Formula	Symmetry	Case	observed	Theory	Remark	Result
Si3GeC4	P-43m	-	-	PBE	-	average high-frequency dielectric constant 7.338; directionally averaged long-wavelength refractive index 2.709; birefringence Δn (n$_{e}$ − n$_{o}$) 0.000
rhombohedral ScCdInO$_{4}$(11-20) surface	R3m, No. 160	8.5 Å film	-	PBE	doubtful: it includes the strain energy of another functional's geometry	surface energy per unit area 1.02 J m-2
monoclinic HfZrSe$_{4}$	C2/m, No. 12	two-dimensional crystal, 2 layers	-	PBE+D3(BJ)	-	EA 5.15 eV
orthorhombic Ag$_{3}$Cd$_{3}$Sn$_{2}$	Pmm2, No. 25	Ga$_\text{Sn}$ (12-fold site), 25% Ga	-	PBE+D3	-	N(E) within ~0.4 eV of E$_{F}$ 0.320 states/eV per atom
monoclinic Si$_{2}$GeO$_{6}$	C2, No. 5	-	-	RPBE	doubtful	direction-averaged hole mass m$_{h}$ (harmonic mean) 3.443 m₀
hexagonal TaMoCN	P-6m2, No. 187	-	-	r²SCAN	-	a-axis length 2.942 Å; unit-cell parameter c 11.48 Å; theoretical density 11.69 g/cm^3; average nearest-neighbor distance 2.195 Å; minimum interatomic distance 2.176 Å
6H-CdI$_{2}$	P3m1, No. 156	two-dimensional crystal, 3 layers	CdI2 (P63mc): smallest direct gap = 3.8 eV (at an unstated temperature, by optical reflectivity, on a single crystal)	LDA	-	calculated smallest valence-to-conduction band gap at the same k-point 2.273 eV
R8 Ge(10-10) surface	-	6.5 Å film, hydrogen-capped	-	PET-MAD-S 1.6 (machine-learned potential)	-	excess energy per unit surface area vs. the bulk and free H$_{2}$ molecules 0.408 J m-2
hexagonal HfZr$_{3}$(11-20) surface	P-6m2, No. 187	6.4 Å film	-	SevenNet-0 (machine-learned potential)	-	surface energy per unit area 1.51 J m-2
trigonal HfSSe	P3m1, No. 156	two-dimensional crystal, 3 layers	-	HSE06	doubtful	IP 6.12 eV
alpha-TeO$_{2}$	P4$_{1}$2$_{1}$2, No. 92	V$_\text{Te}^{0}$, 24-atom cell, Te-rich	-	PBEsol	-	E$_{f}$ 5.32 eV
ScGaO3	Pnma	(100) surface, 5.4 Å film	-	PBE	-	calculated smallest valence-to-conduction band gap at the same k-point 2.393 eV
rhombohedral CuNiSeTe(11-20) surface	R3m, No. 160	3.7 Å film	-	BLYP	doubtful	N(E) within ~0.2 eV of E$_{F}$ 0.595 states/eV per atom
InAl2N2P	P3m1	(11-20) surface, 6.9 Å film	-	r²SCAN	-	EA 4.31 eV
cubic GaP(110) surface	-	11.5 Å film	GaP (F-43m): band gap = 2.2 eV (p-type)	HSE06@PBE	-	calculated electronic band gap 1.79 eV
cubic Sc$_{4}$Co$_{7}$Ge$_{6}$	Im-3m, No. 229	-	a = 7.85 Å (U4Re7Si6 type)	LDA	-	a-axis length 7.660 Å
cubic YPtSb	F-43m, No. 216	Y$_\text{i}^{0}$, 48-atom cell	undoped YPtSb (F-43m): band gap = 0.16 eV (high-temperature resistivity)	HSE06	doubtful: the moment doesn't fit the electron count, so bands are partly filled on this k-mesh	calculated maximum bandgap in the neighbourhood of the Fermi energy 0.567 eV; calculated HOMO-LUMO gap 0.000 eV; total spin magnetic moment of the cell 2 μB; maximum local spin moment 0.295 μB
wurtzite InN(11-20) surface	P6$_{3}$mc, No. 186	9.0 Å film	-	PBE	-	IP 5.35 eV
tetragonal Na$_{3}$VO$_{4}$(100) surface	I-42m, No. 121	7.5 Å film	-	PBE	-	IP 5.45 eV
hP12-WB$_{2}$	-	V$_\text{B}^{0}$ (site 2 of 3), 48-atom cell, B-rich	-	PBEsol	doubtful	E$_{f}$ -0.43 eV
trigonal BaTaSbO$_{6}$(11-20) surface	P312, No. 149	8.1 Å film	-	PBE	-	IP 7.26 eV
NiCu2Al3	P-3m1	(10-10) surface, 10.7 Å film	-	PET-OMat-S (machine-learned potential)	-	surface energy per unit area 1.34 J m-2
VFe2Sn	Fm-3m	-	-	PBEsol	not the ground state	N(E) within ~0.4 eV of E$_{F}$ 1.018 states/eV per atom; degree of spin polarisation around E$_{F}$ 41.73 %; maximum local spin moment 0.582 μB
Na3AgLi4S4	P-43m	-	-	PBE+D3(BJ)	-	formation energy -1.11 eV per atom
graphite (C)	P6$_{3}$/mmc, No. 194	two-dimensional crystal, 2 layers	-	rev-vdW-DF2	-	energy of cleavage 0.39 J m-2
LiTlGe	P63mc	(10-10) surface, 15.6 Å film	-	PBE	-	vacuum work function 3.79 eV
hexagonal MoZrS$_{4}$	P-6m2, No. 187	-	-	PBE+D3(BJ)	-	a-axis length 3.336 Å; unit-cell parameter c 12.03 Å
AuCu3-type YSn$_{3}$	-	-	-	LDA	-	N(E) within ~0.4 eV of E$_{F}$ 0.463 states/eV per atom
orthorhombic InHClF	Pmmm, No. 47	-	-	PET-MAD-S 1.6 (machine-learned potential)	-	ΔE$_{mix}$ vs. P4/mmm InHF$_{2}$ and P4/mmm InHCl$_{2}$ -3.046 meV per atom
rhombohedral In$_{2}$GaAl$_{2}$P$_{5}$(11-20) surface	R3m, No. 160	6.0 Å film	-	r²SCAN0+D4	-	calculated electronic band gap 2.09 eV
monoclinic MoAg(010) surface	P2$_{1}$/m, No. 11	6.1 Å film	-	PBEsol	-	surface energy per unit area 2.18 J m-2
tetragonal FePt$_{2}$Ni$_{5}$	P4/mmm, No. 123	Pd$_\text{Ni}$ (next to 8 Ni and 4 Pt), 20% Pd	-	PBEsol	-	a-axis length 5.269 Å; unit-cell parameter c 3.547 Å; ⟨d$_{NN}$⟩ (dopant site, 12-fold coordination) 2.633 Å; relative change in volume per atom 4.570 %